Computed values

At the r²SCANh level, zircon-type ScPO4 (I41/amd) shows a highest phonon at Γ with LO-TO splitting of 1224 cm⁻¹.
In the lab, CdSnP2 (I-42d) shows an electronic permittivity of 10 (chalcopyrite, 300 K, unpolarized, infrared). According to DFT (r2SCAN), chalcopyrite CdSnP2 has an electronic permittivity of 10.7.
As measured, BaSO4 (Pnma) has a = 8.884, b = 5.457, c = 7.157 Å (diffraction, on the paper's own axes). According to r²SCANh, barite (BaSO4) has a lattice constant a of 8.886 Å, a lattice constant b of 5.450 Å and a lattice constant c of 7.162 Å.
According to MACE-MPA-0 (a learned potential that was trained on PBE), at its own relaxed structure and not DFT's, Heusler alloy Ru2TiGe has a volume of 14.0 Å³/atom.
Measurements on PtSe2 (P-3m1) find a = 3.727 Å (1T bulk). According to r²SCAN-L, PtSe2 (P-3m1) has a lattice constant a of 3.737 Å and a lattice constant c of 5.771 Å.
According to vdW-DF3-opt2, Nb2AlC MAX phase (P63/mmc) has a volume of 14.5 Å³/atom.
According to optB88-vdW, AlI3 (P21/c) has a lattice constant a of 9.602 Å, a lattice constant b of 6.044 Å, a lattice constant c of 11.910 Å and a cell angle β of 107.90 degrees.
Experiment gives GdAlO3 (Pnma) a = 5.305, b = 7.449, c = 5.254 Å (295 K, diffraction, on the paper's own axes). According to optB86b-vdW, GdAlO3 perovskite has a lattice constant a of 5.328 Å, a lattice constant b of 7.464 Å and a lattice constant c of 5.257 Å.
When Mg2Pb (Fm-3m) is measured, the bulk modulus is 38.6 GPa (Voigt average from measured stiffnesses). According to revTPSS, antifluorite Mg2Pb has a bulk modulus of 40 GPa.
According to revPBE+D3, Nb2CAs MAX phase has an isotropic shear modulus of 135 GPa, an isotropic Young's modulus of 339 GPa, an isotropic Poisson's ratio of 0.254, an elastic constant C11 of 362 GPa, an elastic constant C12 of 116 GPa and an elastic constant C13 of 189 GPa.
According to revPBE+D3, CrCl2 (Pnnm) (remark: D3 may have made this false; in its own antiferromagnetic order) has a magnetic moment of 0.00 μB/atom.
As measured, Ti2AlN (P63/mmc) has a = 2.98, c = 13.61 Å (MAX phase). At the BEEF-vdW level, Ti2AlN (P63/mmc) shows a lattice constant a of 2.991 Å and a lattice constant c of 13.645 Å.
According to r²SCAN, corrected for spin-orbit coupling, Pb2(VO)3(SeO3)5 (Pnma) has a formation energy of -1.47 eV/atom.
In experiments on Be (P63/mmc), the shear modulus is 151 GPa (single crystal, Hill average of measured single-crystal constants), the Young's modulus is 303 GPa (hcp), the Poisson's ratio is 0.08 (I-70-A optical grade), the C11 is 292.3 GPa (hcp, single crystal), the C12 is 26.7 GPa (hcp, single crystal) and the C13 is 14 GPa (single crystal, 298 K, adiabatic). At the revTPSS level, Be (P63/mmc) shows an isotropic shear modulus of 161 GPa, an isotropic Young's modulus of 336 GPa, an isotropic Poisson's ratio of 0.0450, an elastic constant C11 of 317 GPa, an elastic constant C12 of 27.3 GPa and an elastic constant C13 of 8.9 GPa.
In the lab, ZnIn2Te4 (I-4) shows a smallest direct gap of 1.87 eV (reflectivity). At the G₀W₀@r²SCAN level, ZnIn2Te4 (I-4) (on the r2SCAN+rVV10 structure) shows a calculated least direct gap of 1.96 eV.
In the lab, NaI (Fm-3m) shows a static permittivity of 7.28 (NaCl type). At the PBE+D3 level, NaI (Fm-3m) shows a static dielectric constant of 6.8.
As measured, Na2ZnSn2S6 (Fdd2) has a band gap of 2.71 eV (orthorhombic). At the G₀W₀@r²SCAN level, Na2ZnSn2S6 (Fdd2) (on the r2SCAN+rVV10 structure) shows a calculated band gap of 3.43 eV.
Experiment gives NbN (Fm-3m) a bulk modulus of 348 GPa. At the DFT (LDA) level, NbN (Fm-3m) shows a bulk modulus of 353 GPa.
As measured, TlCl (Pm-3m) has a bulk modulus of 23.6 GPa (cubic, single crystal, 293 K, from single-crystal elastic constants). At the DFT-PBEsol level, B2 TlCl shows a bulk modulus of 30 GPa.
In experiments on CsBr (Pm-3m), the zone-centre TO phonon is 73 cm⁻¹ (CsCl type, infrared reflectivity oscillator fit). At the r²SCAN0 level, CsCl-type CsBr shows a TO phonon at Γ of 70.1 cm⁻¹.
Experiment gives CdCr2S4 (Fd-3m) a = 10.21 Å (spinel). According to r²SCAN+rVV10, spinel CdCr2S4 (Fd-3m) has a lattice constant a of 10.245 Å.
In the lab, LaScO3 (Pnma) shows a band gap of 6.0 eV (onset of optical conductivity). According to hybrid DFT (HSE06), orthorhombic LaScO3 has a calculated least direct gap of 5.87 eV.
According to DFT-PBEsol, gamma'-MoC (P63/mmc) has a bulk modulus of 358 GPa.
As measured, Na (Im-3m) has a longitudinal speed of sound of 3310 m/s, or 3.31 km/s (bcc), a transverse speed of sound of 1.7 km/s (293 K) and a Debye temperature of 159 K (representative value). According to SCAN, Na (Im-3m) has a longitudinal speed of sound of 3.23 km/s, a transverse speed of sound of 1.58 km/s and a Debye temperature of 147 K.